Q: What does PBEsol give for IrHf4As (space group P4/mcc)?
A: The N(E) within ~0.4 eV of EF is 0.829 states/eV per atom.

Q: What does rVV10 give for a substitutional phosphorus impurity at the sulfur site in Bi2Ag2O2SSe (space group P4mm) (1 out of 4) (remark: doubtful: the moment doesn't fit the electron count, so bands are partly filled on this k-mesh)?
A: The total spin moment ms of the cell is 0.625 Bohr magnetons and the maximum local spin moment is 0.177 Bohr magnetons.

Task: estimate the HSE06 result for the (11-20) surface of V4InGaC2 (space group P-6m2) (5.9 Å film) (remark: doubtful: it includes the strain energy of another functional's geometry).
Answer: γ_surf 2.51 J/m²

Task: estimate the r2SCAN result for a neutral Fe vacancy in a sheet of FePd2O6 (36-atom cell).
Answer: N(E) within ~0.4 eV of EF 0.277 states/eV per atom, near-EF spin polarization -89.63 %, total spin moment ms of the cell 10 Bohr magnetons and maximum local spin moment 2.267 Bohr magnetons

Task: estimate the HSE06 result for a substitutional bismuth impurity at the selenium site in CdRb2Se2O6 (space group R-3m) (1 out of 6).
Answer: cell parameter a 5.872 Å, length of lattice vector c 19.89 Å, average distance from the dopant site to its 3 nearest neighbors 1.993 Å and per-atom volume change ΔV/V0 3.078 %

Q: What does r2SCAN give for the (11-20) surface of ordered Mg0.2Cd0.8S0.4Te0.6 (space group R3m) (slab thickness = 6.6 Å)?
A: The CBM depth below vacuum is 3.73 eV.

Task: estimate the PET-OMat-S (machine-learned potential) result for Zn3BeS4 (space group I-42m).
Answer: bulk elastic modulus 75 GPa

Task: estimate the SevenNet-l3i5 (machine-learned potential) result for Ru5Cr8 (space group R-3m).
Answer: bulk elastic modulus 227 GPa

Q: What does LDA give for a two-dimensional (2D) nanosheet of Cu2TeBr6 (space group R-3) (2-layer slab)?
A: The hole effective mass mh* harmonically averaged over directions is 1.060 m_0.

Task: estimate the SevenNet-l3i5 (machine-learned potential) result for a neutral Mg vacancy (site 2 of 2) in Mg2ScSbO6 (space group R3) (40-atom cell, from the pure elements).
Answer: defect formation energy 7.35 eV

Q: What does PBEsol+SOC give for a substitutional lead impurity at the tantalum site in monoclinic TaLaO4 (x_Pb = 25%)?
A: The total spin moment ms of the cell is 0.993 Bohr magnetons, the maximum local spin moment is 0.343 Bohr magnetons and the maximum absolute site-resolved orbital moment m_orb is 0.002 Bohr magnetons.

When ZrSe2 (P-3m1) is measured, the band gap is 1.1 eV (film, doped, 1 layer, 300 K, ARPES).
Q: What does vdW-DF-cx give for a two-dimensional (2D) nanosheet of ZrSe2 (space group R-3m) (4-layer slab)?
A: The calculated bandgap is 0.37 eV.

Q: What does HSE06 give for the (010) surface of Ca2SrTe3 (space group Immm) (slab thickness = 12.8 Å)?
A: The calculated bandgap is 2.57 eV.

Q: What does HSE06 give for the (100) surface of ScSrAs (space group P4/nmm) (slab thickness = 14.9 Å)?
A: The work function is 3.13 eV.

Task: estimate the HSE12s result for a (001) film of Nb2Co7 (about 12 Å thick, with Ni for the outermost Co).
Answer: N(E) within ~0.2 eV of EF 0.361 states/eV per atom, near-EF spin polarization 18.15 % and maximum local spin moment 2.242 Bohr magnetons

Q: What does r2SCAN give for the (11-20) surface of InAl2B2As5 (space group R3m) (7.6 Å film)?
A: The CBM depth below vacuum is 4.25 eV.

Task: estimate the SOGGA result for Cu substituting for Ni in ZrFeNi4 (space group F-43m) (1 in 16).
Answer: N(E) within ~0.4 eV of EF 1.137 states/eV per atom, near-EF spin polarization -58.61 %, total spin moment ms of the cell 14.53 Bohr magnetons and maximum local spin moment 2.798 Bohr magnetons

Task: estimate the PBEsol result for the (0001) surface of Co2Fe7 (space group P-3m1) (slab thickness = 14.6 Å).
Answer: γ_surf 3.28 J/m²

Task: estimate the LDA result for a neutral aluminum-on-magnesium antisite defect in Al2Mg3Se6 (space group R3) (33-atom supercell) (remark: doubtful: the moment doesn't fit the electron count, so bands are partly filled on this k-mesh).
Answer: total spin moment ms of the cell 0.778 Bohr magnetons and maximum local spin moment 0.304 Bohr magnetons

As measured, ZnSe (F-43m) has a surface energy of 0.6 J/m² ((110) face, fracture energy, fracture experiments).
Task: estimate the PBEsol result for the (010) surface of ZnSe (space group Pmmn) (slab thickness = 18.4 Å).
Answer: γ_surf 0.22 J/m²

Q: What does HSE06 give for GaAl3AsP2Bi (space group Cm)?
A: The bulk elastic modulus is 72 GPa.

Q: What does HSE06+D3(BJ) give for a substitutional nitrogen impurity at the oxygen site (site 1 of 3) in IrS2O8 (space group C2/m) (1 out of 24) (remark: doubtful)?
A: The calculated largest spacing between adjacent energy levels near the Fermi level is 1.758 eV, the calculated electronic gap between occupied and empty levels is 1.564 eV, the total spin moment ms of the cell is 2 Bohr magnetons and the maximum local spin moment is 0.806 Bohr magnetons.

Q: What does PBEsol give for the (11-20) surface of MoRbTeO6 (space group P312) (slab thickness = 10.7 Å)?
A: The CBM depth below vacuum is 4.84 eV.

Task: estimate the SCAN+rVV10 result for Cr2TaS6 (space group P-31m).
Answer: net magnetic moment μ 0.57 Bohr magnetons per atom